| Formula | Space group | System | Theory | Result | measured |
|---|---|---|---|---|---|
| LaSbTe4 | P4mm | - | r2SCAN+D4 | net magnetization 0.00 μB/atom | - |
| orthorhombic KBeAs | Cmcm, no. 63 | - | HSE | high-frequency dielectric constant ε$_∞$ 4.73; frequency of the lowest Γ-point optical mode 30 1/cm; ω$_{max}$(Γ) with LO–TO splitting 665 1/cm | - |
| monoclinic CsGaSbBr$_7$ | Cm, no. 8 | - | at 0 K, r2SCAN | maximum r$_{ij}$^S 8.44 pm/V; largest n³r at constant strain 44.6 pm/V; largest clamped electro-optic figure of merit n³r/ε with ε along the field 6.38 pm/V | - |
| PdAsS | P213 | - | r²SCAN | spectral width of the hyperbolic region 0.00 eV; C* 10; L* 69; a* (+ red, − green) 8; CIE 1976 colour parameter b* -6; smallest principal plasma frequency ħω_p 2.93 eV | - |
| rhombohedral Ca$_7$MgTi$_8$O$_{24}$ | R3, no. 146 | - | HSE | theoretical band-gap energy 4.49 eV | - |
| monoclinic Tl$_2$SrHfS$_4$ | C2/c, no. 15 | - | DD-r2SCANH with spin-orbit coupling | theoretical band-gap energy 2.22 eV | - |
| orthorhombic CaBeBr$_4$ | Cmcm, no. 63 | - | r²SCAN | static k value 6.7 | - |
| cubic KBaP | F$\bar{4}$3m, no. 216 | temperature: 300, doping: 20 | scattering in proportion to the density of states in r2SCAN with spin-orbit coupling | Seebeck coefficient α with DOS-proportional scattering at an n-type carrier density of 10²⁰ cm⁻³ and 300 K -52 uV/K; thermopower at p = 10²⁰ cm⁻³ and T = 300 K with a scattering rate proportional to the density of states 284 uV/K | - |
| tetragonal Na$_2$CdSnTe$_4$ | I$\bar{4}$2m, no. 121 | - | r2SCAN+rVV10 | theoretical band-gap energy 0.63 eV | - |
| hexagonal NbH$_2$ (niobium dihydride) | P6$_3$mc, no. 186 | - | r²SCAN | crystal density 6.72 g/cm³; E$_{hull}$ (compound itself excluded from the hull) 30 meV atom⁻¹; energy of cohesion 3.94 eV atom⁻¹; D(E$_F$) 0.24 per eV per atom | NbH2 (Fm-3m): cohesive energy = 4.13 eV per atom |
| Rb2ZnO2 | Cmcm | - | r2SCAN+rVV10 | formation energy per atom -1.39 eV atom⁻¹ | - |
| orthorhombic NaMgPO$_4$ (sodium magnesium phosphate) | Pnma, no. 62 | - | r2SCAN+rVV10 | atomic volume 10.9 Å³/atom | NaMgPO4 (P212121): volume = 10.93 Å³/atom (293 K, diffraction) |